We ran LDA (VWN) on Ti4Al3Ag [I4/mmm, No. 139] (remark: doubtful: it includes the strain energy of another functional's geometry) and found that its ΔE_mix vs. P4/mmm TiAl and P4/mmm TiAg is -19.23 meV per atom. When GaB3Sb2As2 [Cm, No. 8] (under uniaxial strain of -1% in the [010] direction) is calculated with HSE06, the computed energy gap is 0.25 eV. When Ba2SnNbO6 [Fm-3m] is calculated with vdW-DF-cx, the electronic DOS in a window of about ±0.2 eV centered on the Fermi energy is 0.180 states/eV per atom. We ran r2SCAN on InGaAl3P5 [Imm2, No. 44] (+0.5% biaxial strain parallel to (001)) and found that its static dielectric constant κ is 10.5. We ran MACE-MPA-0 (machine-learned potential) on ScRhSe [F-43m, No. 216] and found that its modulus of rigidity (Hill average) is 32.54 GPa, its Young's modulus (Voigt–Reuss–Hill average) is 89.52 GPa, its elastic stiffness constant C11 is 152.4 GPa, its elastic stiffness constant C12 is 103.6 GPa, its elastic stiffness constant C44 is 39.45 GPa and its ν (Hill average) is 0.376. We ran LDA on La3SnO [Pm-3m, No. 221] (+0.8% biaxial strain parallel to (001)) (remark: without LO-TO splitting) and found that its highest phonon wavenumber at q = 0 (without LO–TO splitting) is 383 cm-1. When Sn2Ge5C [Cmm2, No. 35] (+1.6% biaxial strain in (100), no Poisson relaxation) is calculated with AM05+SOC, the electronic DOS in a window of about ±0.2 eV centered on the Fermi energy is 0.151 states/eV per atom. We ran LDA on B3AlP3As [Pmm2] and found that its frequency of the lowest Γ-point optical mode (negative values denote imaginary frequencies) is 104.0 cm-1. We ran PBEsol on NbRhCo2 [P4/mmm] and found that its bulk resistivity at room temperature is 10.8 uOhm cm. We ran PBEsol on ordered Al0.5Sc0.5N [C2/m, No. 12] and found that its frequency of the lowest Γ-point optical mode (negative values denote imaginary frequencies) is 193.8 cm-1. We ran TPSS on Cs2NaAuO [P4/mmm, No. 123] and found that its computed energy gap is 0.78 eV. We ran r2SCAN on Cd2MgCaSe4 [P2/m, No. 10] and found that its frequency of the lowest Γ-point optical mode (negative values denote imaginary frequencies) is 38.91 cm-1. We ran r2SCAN on Cd2ThS4 [Cmmm, No. 65] (keeping the Ca2ThS4 lattice) and found that its computed lowest direct bandgap is 0.772 eV. When Y3Au2 [Cmmm, No. 65] is calculated with LDA, the electronic DOS in a window of about ±0.2 eV centered on the Fermi energy is 1.121 states/eV per atom. When MgCdZnS3 [R3m, No. 160] is calculated with PBEsol, the bulk modulus B is 64 GPa. When BaBO3 [P1] is calculated with PBEsol (remark: without LO-TO splitting), the highest phonon wavenumber at q = 0 (without LO–TO splitting) is 1402 cm-1. We ran PBEsol on Ba2BiNbO6 [R-3, No. 148] (-2% biaxial strain parallel to (0001)) and found that its frequency of the lowest Γ-point optical mode (negative values denote imaginary frequencies) is -66.38 cm-1, its average ε∞ is 6.029, its mean long-wavelength refractive index is 2.455 and its ne − no is -0.007. We ran PBEsol on ZrAuAg2 [I4/mmm, No. 139] and found that its Debye temperature from elastic constants is 246.6 K. When Pb5C4Ge [I-4m2, No. 119] is calculated with r2SCAN, the enthalpy of formation is 1.21 eV/atom. When ordered Si0.5Ge0.5 [P-6m2, No. 187] (+1% biaxial strain in (0001), no Poisson relaxation) is calculated with GFN1-xTB (tight binding), the elastic strain energy is 2.590 meV per atom and the mean in-plane normal stress in the tension-positive convention is 1.735 GPa. When TaRuAs [F-43m] is calculated with MS-B86bl, the electron effective mass is 0.23 m0. When YCo2SiAs [I4mm, No. 107] is calculated with rev-vdW-DF2, the electronic DOS in a window of about ±0.2 eV centered on the Fermi energy is 0.696 states/eV per atom, the spin polarization near the Fermi level is 29.58 % and the largest single-site spin moment (m_max) is 0.429 μ_B. When Y3PdZn2 [P-3m1, No. 164] is calculated with PET-OMAD-S (machine-learned potential), the modulus of rigidity (Hill average) is 30.21 GPa, the Young's modulus (Voigt–Reuss–Hill average) is 79.60 GPa, the elastic stiffness constant C11 is 115.7 GPa, the elastic stiffness constant C12 is 57.20 GPa, the elastic stiffness constant C13 is 45.63 GPa and the elastic stiffness constant C33 is 125.2 GPa. We ran TPSS on TiMo2 [Fd-3m, No. 227] and found that its electronic DOS in a window of about ±0.2 eV centered on the Fermi energy is 0.578 states/eV per atom. When zinc-blende InSb [F-43m, No. 216] (under uniaxial strain of -2% in the [110] direction) is calculated with r2SCAN, the mean atomic volume is 34.9 Å³ per atom. In the lab, unstrained InSb (F-43m) shows a volume of 34.12 Å³/atom (diffraction). We ran PBEsol on Sc2Y [I4/mmm, No. 139] and found that its Debye temperature from elastic constants is 283.2 K. We ran HSE06 on NiAu2Sn2 [P-6m2, No. 187] and found that its frequency of the lowest Γ-point optical mode (negative values denote imaginary frequencies) is 32.22 cm-1. We ran MS2 on ordered Ta0.5Nb0.5W [Imm2, No. 44] and found that its computed energy gap is 0.00 eV. We ran rSCAN on Hf4CN [Cmmm, No. 65] and found that its electronic DOS in a window of about ±0.2 eV centered on the Fermi energy is 0.413 states/eV per atom. When LaRhGe [I4_1md, No. 109] is calculated with SCAN+rVV10 (remark: doubtful: it includes the strain energy of another functional's geometry), the enthalpy of formation is -1.02 eV/atom. We ran HSE06 on BeZnHgTe3 [Cc] (remark: without LO-TO splitting) and found that its highest phonon wavenumber at q = 0 (without LO–TO splitting) is 449 cm-1. We ran SevenNet-0 (machine-learned potential) on NbAsS [Immm, No. 71] (under uniaxial strain of +1.5% in the [001] direction) (remark: without LO-TO splitting) and found that its highest phonon wavenumber at q = 0 (without LO–TO splitting) is 298 cm-1.